Computed values

With DFT (PBEsol), we obtain for BaScGa₈ (C2/m) an atomic volume of 20.1 Å³ per atom.
Calculations on Cs₂FeNiF₆ (R3m) with PBE+U yield an a of 6.273 Å and a c lattice constant of 29.87 Å.
Calculations on 1T-PdTe₂ (+1.12% shear strain between [1-100] and [0001]) with DFT (PBEsol) (remark: without LO-TO splitting) yield a top zone-centre optical mode of 186 1/cm.
With DFT (LDA), we obtain for L21 MnCo₂Ge an atomic volume of 11.0 Å³ per atom.
Calculations on TaMo3 (Cmmm) with DFT (r2SCAN) yield a near-Fermi-level density of states (DOS, window half-width ≈ 0.2 eV) of 0.440 states/eV per atom and a Fermi velocity averaged over the Fermi surface of 7.039 10⁵ m/s.
With PET-OMat-S (machine-learned potential), we obtain for Fe₇Co (Pmmm) a formation enthalpy of 0.09 eV atom⁻¹.
With DFT (PBEsol), we obtain for ZrW2Mo (P2/m) (at 10 GPa) a calculated E_gap of 0.00 eV.
Calculations on L10 FePd (P4/mmm) (spins alternating (100) planes) with DFT (PBEsol) yield a near-Fermi-level density of states (DOS, window half-width ≈ 0.4 eV) of 1.076 states/eV per atom, a maximum site-projected spin moment of 2.844 μB and an energy difference E − E(FM start) of 92.46 meV per Fe atom. In experiments on FePd (P4/mmm), the ordered moment is 3.01 μB (for Fe, extrapolated from room temperature to 0 K, by neutron diffraction).
With DFT (LDA), we obtain for KCuTiN₂ (P4̄m2) (+0.5% biaxial strain in the (001) plane) an atomic volume of 15.0 Å³ per atom.
Calculations on Pd₃Nb₂Se₈ (Pbam) (-2% biaxial strain in the (001) plane) with DFT (PBEsol) (remark: doubtful) yield a m_e* of 0.58 mₑ.
With MACE-MPA-0 (machine-learned potential), we obtain for anhydrite (CaSO4) (Cmcm) (-1.6% uniaxial strain along [100]) a strain energy of 1.091 meV per atom and a uniaxial stress σ (positive in tension) of -1.708 GPa.
Calculations on PtPdGeSi (Pm) with SevenNet-l3i5 (machine-learned potential) yield a lowest zone-centre optic mode frequency (negative when imaginary) of 35.20 1/cm.